CoPd5 (space group R32), -3% biaxial strain in the (0001) plane, other dimensions held by SevenNet-0 (machine-learned potential) → energy relative to the unstrained structure 36.50 meV per atom, mean in-plane stress (negative in compression) -14.28 GPa
TaTi5C2 (space group Pm) by PET-OMat-S (machine-learned potential) → G_VRH 55.68 GPa, Young's modulus E in the Hill approximation 147.9 GPa, Voigt-Reuss-Hill Poisson ratio ν_VRH 0.328, polycrystalline longitudinal sound velocity 5.882 km/s, polycrystalline shear wave velocity 2.976 km/s, ΘD (elastic) 405.7 K
Hg3Zn4Te7 (space group Cm) by SevenNet-l3i5 (machine-learned potential) → bulk modulus K 39 GPa
ordered ScSe0.2S0.8 (space group R-3m) by r2SCAN+D3(BJ)-ATM → volume 17.9 Å³/atom
MnCu4Hg5 (space group P4/mmm), (001) biaxial strain, ε = +1.2% by vdW-DF2 → net magnetic moment μ 0.38 μB per atom
MnCoGe (space group P63/mmc) by HSE06 → net magnetic moment μ 1.56 μB per atom [experiment: saturation moment per atom = 0.9 μB (Ni2In type)]
Pt6AlIn (space group P4/mmm), P4/mmm order with 67% unlike pairs by HSE06 → density of electronic states g(E) within roughly 0.4 eV on either side of the Fermi level 0.523 states/eV per atom
Cs2BaCd2Se4 (space group C2/m) by vdW-DF-cx → me* 0.23 m_e
V10CuAu (space group C2/m), strained +4.5% in shear between [010] and [100] by PET-OMat-S (machine-learned potential) → energy relative to the unstrained structure 5.540 meV per atom, shear stress 2.898 GPa
LaYSi2O7 (space group C2/c), C2 order with 33% unlike pairs by AM05 (remark: doubtful: it includes the strain energy of another functional's geometry) → total energy with respect to the C2 configuration with 100% unlike-atom pairs 19.82 meV per atom
Ga4GeSb2Se (space group I-42m) by r2SCAN → ΘD (elastic) 282.4 K
RbZnCO3F (space group P-6m2) by PBEsol (remark: doubtful) → harmonic mean of the directional hole effective masses 2.374 m_e
Sc4CoPt2Pd (space group R-3m) by r2SCAN → volume 17.1 Å³/atom
Ca4AgGeN2 (space group Amm2) by MACE-MPA-0 (machine-learned potential) → enthalpy of formation -0.69 eV atom⁻¹
ScInTeS5 (space group P1), at the lattice parameters of InGaTeS5 by HSE06 → calculated lowest direct band-gap energy E_dir 2.388 eV, harmonic mean of the directional hole effective masses 1.771 m_e
GaAl4P2As3 (space group R3m) by PBEsol → bulk modulus K 77 GPa
TiNb3Se8 (space group P-3m1) by HSE06+D3(BJ) → calculated band-gap energy 0.00 eV
UTl3 (space group Pm-3m) by r2SCAN-L → calculated band-gap energy 0.00 eV [experiment: band gap = 0 eV (AuCu3 type, metallic, no gap)]
TiCr5Ge2 (space group P-4m2), under 12 GPa by r2SCAN → volume 11.7 Å³/atom
ZrMo2O8 (space group C2/m), -1.6% uniaxial strain along [001] by vdW-DF-cx → harmonic mean of the directional hole effective masses 2.198 m_e
InGa3N3Sb (space group P3m1) by PET-OMAD-S (machine-learned potential) → enthalpy of formation -0.13 eV atom⁻¹
C26H17F2NO4 (space group P-1), at 2 GPa by HSE06+D3(BJ) (remark: doubtful: the cell isn't fully relaxed; without LO-TO splitting) → highest Γ-point phonon frequency 3289 cm-1
U2Cu4Sb5 (space group I4/mmm) by r2SCAN+SOC → density of electronic states g(E) within roughly 0.4 eV on either side of the Fermi level 0.605 states/eV per atom, largest single-site spin moment (m_max) 2.226 Bohr magnetons, largest orbital moment magnitude on any atom 1.809 Bohr magnetons
Gd3AlO (space group P-4m2), under 3 GPa by PBEsol → density of electronic states g(E) within roughly 0.4 eV on either side of the Fermi level 0.917 states/eV per atom, largest single-site spin moment (m_max) 6.908 Bohr magnetons
Ti2Te3 (space group R-3) by optB86b-vdW (remark: doubtful: it includes the strain energy of another functional's geometry) → enthalpy of formation -0.74 eV atom⁻¹
Heusler MnCo2Si (space group Fm-3m), +2.4% biaxial strain in the (001) plane, other dimensions held by PBEsol+SOC → density of electronic states g(E) within roughly 0.2 eV on either side of the Fermi level 0.307 states/eV per atom, largest single-site spin moment (m_max) 2.985 Bohr magnetons, largest orbital moment magnitude on any atom 0.028 Bohr magnetons [experiment: unstrained MnCo2Si (Heusler, Fm-3m): ordered moment = 3.57 μB (for Mn)]
RbErS2 (space group R-3m), uniaxially strained by +2% along [1-100], zero transverse strain by PBEsol → largest single-site spin moment (m_max) 2.747 Bohr magnetons, energy relative to the unstrained structure -28.05 meV per atom, uniaxial stress (+ tensile, − compressive) 1.680 GPa
LaLu2O4 (space group Cmcm) by SevenNet-0 (machine-learned potential) (remark: without LO-TO splitting) → highest Γ-point phonon frequency 438 cm-1
c-hafnium(IV) nitride by HISS → volume 10.7 Å³/atom [experiment: volume = 10.75 Å³/atom (diffraction)]
NiPdSe2 (space group Pnnm) by MACE-MPA-0 (machine-learned potential) (remark: without LO-TO splitting) → highest Γ-point phonon frequency 199 cm-1
NbRuCo (space group P63/mmc) by SevenNet-l3i5 (machine-learned potential) → lowest optical phonon frequency at Γ (imaginary shown as negative) 41.71 cm-1
AlB3N2As2 (space group Pmm2) by RPA@r2SCAN → enthalpy of formation 0.14 eV atom⁻¹